monoclinic Bi2Sb2S3Te3 (C2/m, #12)
functional: MACE-MPA-0+D3(BJ) (machine-learned potential)
atomic volume: 29.5 Å^3/atom

AlB2-type TiB2
functional: r2SCAN
atomic volume: 8.5 Å^3/atom
experiment: volume 8.59 Å³/atom (diffraction)

tetragonal Mn2FeCoNi12 (I4/mmm, #139)
functional: MEAM (force field)
atomic volume: 11.2 Å^3/atom

rhombohedral AsI3 (R-3, #148)
functional: MACE-MPA-0+D3(BJ) (machine-learned potential)
atomic volume: 35.6 Å^3/atom
experiment: volume 40.19 Å³/atom (diffraction)